compound & symmetry & case & functional & remark & result & measured \\
\hline
Y2Cl2I3Br & P1 & at the lattice parameters of Sc2Cl2I3Br & DFT-LDA & - & theoretical bandgap energy 2.00 eV & - \\
HfGa2 & P6/mmm & - & rMS-RPBEl & - & density of electronic states g(E) within roughly 0.2 eV on either side of the Fermi level 0.177 states/eV per atom; avg. Fermi velocity vF 5.190 10⁵ m/s & - \\
In5NAs4 & Imm2 & - & HSE06 hybrid DFT & - & theoretical bandgap energy 0.00 eV & - \\
AuBr3 & P-1 & - & r2SCAN+D3(BJ)-ATM & - & theoretical bandgap energy 0.92 eV & - \\
NaGaSTe & Cc & - & HSE06 hybrid DFT & - & Debye temperature ΘD from the average sound velocity 191.1 K & - \\
Au2RbCsTe2Se4 & C2 & [100] axis strained uniaxially by +1% & GGA-PBEsol & doubtful & average ε∞ 10.38; mean long-wavelength refractive index 3.222 & - \\
MoSiC2 & Pmn21 & - & r2SCAN meta-GGA & - & enthalpy of formation 0.26 eV per atom & - \\
NbRuAs & F-43m & - & MS-B86bl & - & volume per atom 17.3 Å³ per atom & - \\
HgZn6S6Se & R3m & - & r2SCAN+rVV10 & - & harmonic average of the effective mass of holes over crystal directions 0.539 m0 & - \\
K2CuIrH6 & P-3m1 & -0.5% biaxial strain in the (0001) plane & vdW-DF-cx & without LO-TO splitting & highest-frequency Γ mode without LO–TO splitting 1937 cm-1 & - \\
ordered Pd2Si0.75Ge0.25 & I4mm & - & r2SCAN meta-GGA & - & volumetric mass density 9.414 g/cc; average nearest-neighbor distance 2.369 Å; lattice parameter a 5.329 Å; unit cell dimension c 12.53 Å; average distance from Si to its 9 nearest neighbors 2.578 Å; average distance from Ge to its 9 nearest neighbors 2.609 Å & - \\
Al5Co2Ru3 & P2/m & - & r2SCAN meta-GGA & - & enthalpy of formation -0.65 eV per atom & - \\
Al2ZrO5 & Cmcm & +0.5% biaxial strain in the (001) plane & GW (G0W0@r2SCAN) & - & theoretical bandgap energy 7.14 eV & - \\
Ga4Se7S & P1 & - & r2SCAN meta-GGA & - & average distance from S to its 2 nearest neighbors 2.224 Å & - \\
SrCaZnN2 & I4mm & - & SevenNet-l3i5 (machine-learned potential) & - & wavenumber of the lowest-lying optical phonon at the Brillouin zone centre (negative if imaginary) 114.3 cm-1 & - \\
BaSiN2 & I-42d & - & B3PW91 & - & volume per atom 14.4 Å³ per atom & BaSiN2 (Cmce): volume = 15.09 Å³/atom (150 K, diffraction) \\